Computed values

Cr10MnCu [C2/m, No. 12]; PBEsol; density of electronic states g(E) within roughly 0.4 eV on either side of the Fermi level 0.944 states/eV per atom; spin polarisation near the Fermi level 4.11 %; G_VRH 117.4 GPa; Young's modulus E in the Hill approximation 298.8 GPa; largest local spin magnetic moment μ_spin 0.469 Bohr magnetons; ΔE_mix vs. Cmmm Cr5Cu and Cmmm Cr5Mn 5.644 meV/atom
In5GaSe3S3 [P3m1, No. 156], +2.25% equibiaxial strain in (0001); r2SCAN+D3(BJ); theoretical direct band gap 0.566 eV
NiGe (nickel germanide) [P4/nmm, No. 129], -4.5% equibiaxial strain in (110); PBEsol (remark: without LO-TO splitting); highest-frequency Γ mode without LO–TO splitting 364 1/cm
MgCdZn2S4 [P-42m, No. 111], ε_biax = +2% in the (001) plane, all other strains zero; HSE06; mean distance to the closest neighbouring atom 2.430 Å; shortest Cd–X distance (X in the first shell) 2.553 Å; d_max from Cd to its first coordination shell 2.553 Å
InS (indium monosulfide) [R-3m, No. 166], -1% equibiaxial strain in (0001); r2SCAN+D3(BJ); lowest optical phonon frequency at Γ (imaginary shown as negative) 48.81 1/cm
Na2In4ICl5 [C2/m]; PBEsol; maximum zone-centre vibrational frequency of the computational cell 166.1 1/cm
Pd2AgCu3 [P4/mmm]; optB86b-vdW; density of electronic states g(E) within roughly 0.2 eV on either side of the Fermi level 0.245 states/eV per atom
Ag2ZnPbO4 [I-4, No. 82]; HSE06; theoretical direct band gap 0.326 eV
BaYIn2 [P4/mmm, No. 123]; PBEsol; lowest optical phonon frequency at Γ (imaginary shown as negative) 70.63 1/cm
open-framework silicon (Si24), +3.38% shear, axes [010] and [001]; LDA (remark: without LO-TO splitting); highest-frequency Γ mode without LO–TO splitting 533 1/cm; vs measured: unstrained Si (diamond cubic, Fd-3m): highest zone-centre phonon 520 cm⁻¹ (single crystal, micro-Raman)
chalcopyrite ZGP, +1.12% shear, axes [100] and [001]; HSE06; theoretical direct band gap 2.043 eV; vs measured: unstrained ZnGeP2 (I-42d): smallest direct gap 2.34 eV (300 K, reflectance spectra)
MgHfFe4 [F-43m]; r2SCAN; density of electronic states g(E) within roughly 0.2 eV on either side of the Fermi level 0.981 states/eV per atom; spin polarisation near the Fermi level -62.24 %; largest local spin magnetic moment μ_spin 2.457 Bohr magnetons